Calculated properties

alpha-Ga2O3 (R-3c) by r²SCAN -> highest zone-centre line's slope with pressure 4.56 cm⁻¹ per GPa, highest zone-centre line's Grüneisen parameter 1.53, highest Raman-active line's slope with pressure 4.75 cm⁻¹ per GPa, least Grüneisen parameter of a zone-centre line above 50 cm⁻¹ 0.60, bulk modulus under hydrostatic pressure 234 GPa, highest vibration at Γ, without the longitudinal shift 700 cm⁻¹ [experimental value: Ga2O3 (corundum, R-3c): highest zone-centre phonon 686.7 cm⁻¹ (film, Raman scattering)]
CaIrO3-type Al2O3 (Cmcm) by HSE06 -> volume 8.1 Å³ per atom [experimental value: Al2O3 (R-3c): volume 8.49 Å³/atom (diffraction)]
monoclinic GeP (C2/m) by r2SCAN+rVV10 with independent particles and G0W0's gap -> electronic permittivity by independent particles 11.22, spread of the onset of absorption between polarisations 0.26 eV, limiting solar efficiency of a film 500 nm thick 20.6 %, absorption coefficient at 1064 nm 0.00 per μm
wurtzite-stannite CdCu2S4Si by r²SCAN -> density 4.30 g/cm³, energy above competing phases -17 meV/atom, cohesive energy 3.81 eV/atom [experimental value: density 4.258 g/cm³ (wurtz-stannite, 300 K, X-ray)]
Au2BaO28S8 (P-1) by r2SCAN+rVV10 -> volume 14.6 Å³ per atom
As3ISe4 (R3m) by PBE+D3 -> volume 24.4 Å³ per atom
Al3PS3 (Pm) by r²SCAN -> volume 21.4 Å³ per atom
CaHBr (P4/nmm) by r2SCAN+rVV10 -> computed band gap 4.42 eV
Hf3ZrH4 (Cmmm) by r²SCAN -> volume 12.6 Å³ per atom
La2O15Si6 (R-3c) by r2SCAN, of the electrons alone, at long wavelengths -> refractive index 1.664, birefringence 0.017
NaSnI3 (R3c) by r2SCAN+rVV10 with independent particles and HSE06's gap, where absorption reaches 1 per μm (remark: by direct transitions alone, 0.07 eV above the indirect gap) -> photon energy at which absorption reaches 1 per μm 1.96 eV
Cl2I3Rb (P21/m) by r2SCAN+rVV10 -> energy of formation -0.86 eV per atom
Ag3C6IrN6 (Im-3m) by r²SCAN -> density 2.01 g/cm³, energy above competing phases 332 meV/atom, cohesive energy 5.31 eV/atom
CK2N2 (C2/m) by HSE06+D3 -> net moment 0.00 μB per atom
CsFeI4 (I-4) by HSE06 -> computed least direct gap 2.50 eV
B2Mo (P63/mmc) by r²SCAN -> volume 9.6 Å³ per atom [experimental value: B2Mo (P6/mmm): volume 8.14 Å³/atom (diffraction)]